Calculated properties

rev-vdW-DF2 predicts that Ge2SSe (R-3m) (remark: doubtful: so small a gap may close between the k-points) has a theoretical band gap of 0.02 eV. As measured, Ge2SSe (alloy, Pnma) has a band gap of 1.38 eV (polarised absorption and photoreflectance).
optB88-vdW gives α-GeTe (R3m) (remark: without LO-TO splitting) a top optical phonon of 164 cm⁻¹. As measured, it has a highest zone-centre phonon of 122 cm⁻¹ (rhombohedral, A1 mode, Raman).
PBE gives a sheet of PdTaNbS6 (+1.5% uniaxial strain along a shortest lattice vector) a work function of 5.66 eV.
PBE predicts that intermetallic RhCu (P-6m2) has a volume of 13.3 Å³ per atom.
PBEsol predicts that nitratine (sodium nitrate) (R-3c) (under biaxial strain of +1.2% in the (0001) plane) (remark: without LO-TO splitting) has a top optical phonon of 1410 cm⁻¹. In experiments on NaNO3 (R-3c), the highest zone-centre phonon is 1384 cm⁻¹ (powder, film, micro-Raman).
PBE0@PBE predicts that ZrO2 (zirconia) (P42/nmc) (+1% uniaxial strain parallel to [110]) has a theoretical smallest direct gap of 6.804 eV. Experiment gives ZrO2 (tetragonal, P42/nmc) a smallest direct gap of 5.87 eV (film, nanostructure, 5 nm layers in Al2O3 nanolaminate, Al2O3 absorption subtracted, optical transmission and reflection).
PBE gives the zirconium manganese nickel germanide Zr3MnNi2Ge6 (Immm) an energy of formation of -0.56 eV per atom.
r²SCAN gives the sodium mercury chromium oxide Na4HgCrO5 (Cmcm) a net moment of 0.18 μB per atom.
PBE predicts that L12 Pd3La (Pm-3m) has an elastic constant C44 of 49.97 GPa, a Poisson's ratio (Hill average) of 0.312, a longitudinal speed of sound in a polycrystal of 4.141 km/s, a transverse speed of sound in a polycrystal of 2.166 km/s and an elastic Debye temperature of 269.2 K.
LDA predicts that Mn2Mg2SSeTe2 (P4mm) (at the lattice parameters of Mg2Zn2SSeTe2) has a theoretical band gap of 0.00 eV.
PBEsol predicts that intermetallic FePtPdNi (R3m) (under biaxial strain of +1% in the (10-10) plane) has a net moment of 1.01 μB per atom.
PBEsol predicts that Ta2O5 (tantalum pentoxide) (Pmmn) has a theoretical band gap of 2.12 eV. In the lab, Ta2O5 (phase not stated) shows a band gap of 4.0 eV.
PET-MAD-S 1.6 (machine-learned potential) predicts that AlGaNSb (Pmm2) has a volume of 18.3 Å³ per atom.
r2SCAN+D3(BJ) gives BiCuSeCl2 (Cmcm) (under biaxial strain of +0.8% in the (001) plane) a longest distance from Cl to its first shell of neighbours of 2.868 Å and a strain normal to the (001) plane of -0.499 %.
PBE gives the magnesium mercury zinc selenide MgHg2ZnSe4 (P-4m2) a theoretical band gap of 0.32 eV.
SCAN predicts that ZrMo5N6 (C2/m) (+3% biaxial strain in the (010) plane) has a density of states within about 0.4 eV of the Fermi level of 0.414 states/eV per atom.
PBEsol gives ZrSi4C5 (R3m) a volume of 11.4 Å³ per atom.
r2SCAN+D3(BJ)-ATM gives the zirconium platinum sulfide ZrPtS4 (P2/m) (under biaxial strain of -0.8% in the (100) plane) a volume of 20.7 Å³ per atom.
RPBE gives CdIn2Se4 (cadmium indium selenide) (I-42m) (at p = 1.5 GPa) a volume of 30.0 Å³ per atom.
PET-OMat-S (machine-learned potential) predicts that intermetallic NiZnSn2 (P-3m1) has a lowest optical phonon at the zone centre (negative if imaginary) of 98.74 cm⁻¹.
LDA gives LaScO3 (lanthanum scandate) (P3m1) a mean electron mass of 0.94 electron masses.
PBE gives intermetallic Mg3ScAg4 (Im-3m) an energy of formation of -0.22 eV per atom.
r2SCAN+D4 gives a sheet of Sb2Te2Se a theoretical smallest direct gap of 1.126 eV.
LDA predicts that YAlO3 (Imma) has a theoretical smallest direct gap of 4.257 eV.
PBEsol+U gives CuInSe2 (P63/mmc) (remark: doubtful: the gap is so narrow that the bands may be inverted) a mean electron mass of 0.11 electron masses. When CuInSe2 (chalcopyrite, I-42d) is measured, the electron mass is 0.09 m_e.
PBE gives intermetallic CrFeCuGa (P4mm) (at p = 12 GPa) a change in volume of -8.373 %.
PBEsol predicts that Sn2Ge2Se3Te (P4/mmm) (at p = 0.5 GPa) has a volume of 25.0 Å³ per atom.
PET-OMAD-S (machine-learned potential) predicts that Cd2TeSe (P4mm) (remark: doubtful: it includes the strain energy of another functional's geometry) has an energy of formation of -0.32 eV per atom.
PBEsol gives the cesium gold selenide CsAuSe (Cmcm) (under biaxial strain of +2.25% in the (001) plane) (remark: without LO-TO splitting) a top optical phonon of 234 cm⁻¹.
r²SCAN predicts that alpha-iron has a density of states within about 0.2 eV of the Fermi level of 0.751 states/eV per atom, a mean Fermi velocity of 4.446 10⁵ m/s, a spin polarisation near the Fermi level of -67.66 %, a shear modulus (Hill average) of 64.97 GPa, a Young's modulus (Hill average) of 174.5 GPa and an elastic constant C11 of 230.2 GPa. Measurements on it find a shear modulus of 80.26 GPa (298 K, 99.9% Fe), a Young's modulus of 210 GPa (welded) and a C11 of 237 GPa (α, single crystal).
PBE gives Al4Ga3P4As3 (R3m) a mean electron mass of 0.12 electron masses.
PET-OMat-S (machine-learned potential) gives the tantalum niobium carbide TaNbC2 (R-3m) an energy of formation of -0.58 eV per atom.